Compound	Space group	Case	measured	Functional	Remark	Result
brucite Mg(OH)2	#164	-	bulk modulus 42 GPa (brucite)	MS2, Reuss's bound, as under hydrostatic pressure	-	bulk modulus 43 GPa
rock-salt NaBr	Fm-3m	-	zone-centre TO phonon 133 cm⁻¹ (300 K, absorption spectra)	vdW-DF3-opt2	-	TO phonon at Γ 143 cm⁻¹
alpha-GeSe	-	-	a = 10.82, c = 4.403 Å (orthorhombic black-phosphorus-like, Pnma setting, X-ray diffraction, on the paper's own axes)	RPBE	it relaxed far from the starting structure	lattice constant a 15.510 Å; lattice constant b 3.847 Å; lattice constant c 4.934 Å
cubanite (CuFe2S3)	-	-	volume 18.65 Å³/atom (diffraction)	HSE06	-	volume 19.3 Å³/atom
matlockite-type SrClF	#129	-	-	r2SCAN+rVV10	-	formation energy -3.68 eV/atom
B19 TiPt	#51	-	-	BLYP	-	magnetic moment 0.00 μB/atom
Cd1 Se4 Sn1 Tl2	#121	after r2SCAN+rVV10 structural relaxation	band gap 1.39 eV (optical)	QSGW with the vertex	-	calculated band gap 1.69 eV
δ-TaN	#225	-	TaN (P6/mmm): volume 11.28 Å³/atom (diffraction)	AM05	-	volume 10.4 Å³/atom
La2ZrS5	Pnma	-	a = 11.478, b = 8.201, c = 7.38 Å (100 K, diffraction, on the paper's own axes)	rVV10	-	lattice constant a 11.652 Å; lattice constant b 8.277 Å; lattice constant c 7.493 Å
CrB-type YSi	Cmcm	-	formation enthalpy -135 kJ/mol (298 K)	SCAN	-	formation energy -0.89 eV/atom
calcite-type GaBO3	#167	-	a = 4.571, c = 14.192 Å (single crystal, 293 K, single-crystal X-ray diffraction)	r2SCAN0	-	lattice constant a 4.540 Å; lattice constant c 14.105 Å
NaCl-type SrS	-	-	smallest direct gap 4.83 eV (NaCl structure, 2 K, at X)	HSE06+D3	-	calculated least direct gap 3.89 eV
Ba1 Mn2 P2	#139	-	-	r2SCAN	-	cohesive energy 4.10 eV per atom
rock salt LaP	#225	-	volume 27.34 Å³/atom (diffraction)	r2SCAN	-	volume 28.0 Å³/atom
Sr-åkermanite (Sr2MgSi2O7)	-	-	optical gap 7.29 eV (powder, 10 K, host exciton peak in synchrotron VUV excitation spectrum)	r2SCANh	-	calculated band gap 6.14 eV
ferroelectric NaNO2	-	-	-	r2SCAN	-	highest phonon at Γ with LO-TO splitting 1385 cm⁻¹